Computed values

When tricopper silicide in I4/mmm is calculated with HSE06, the volume per atom is 12.0 Å^3/atom. When Ag4InGaO8 in I-4 is calculated with SG4, the volume per atom is 11.5 Å^3/atom. We ran r2SCAN on Sr2RuH6 in Fm-3m (biaxial ε∥ = +3%, (001) plane) and found that its volume per atom is 12.7 Å^3/atom. As measured, unstrained Sr2RuH6 (Fm-3m) has a volume of 12.19 Å³/atom (diffraction). When TaNbGe in Fmmm is calculated with HSE06, the volume per atom is 16.8 Å^3/atom. We ran PBEsol on Rh in P63/mmc (-2% biaxial strain in the (0001) plane) and found that its volume per atom is 13.1 Å^3/atom. Measurements on unstrained Rh (Fm-3m) find a volume of 13.75 Å³/atom (diffraction). We ran r2SCAN+D4 on Se in C2/m and found that its volume per atom is 29.3 Å^3/atom. As measured, Se (P21/c) has a volume of 30.28 Å³/atom (diffraction). When PdGeS4 in P2/m (at 8 GPa) is calculated with optPBE-vdW, the volume per atom is 17.5 Å^3/atom. We ran r2SCAN on Hf2N2Se in C2/m and found that its volume per atom is 15.0 Å^3/atom.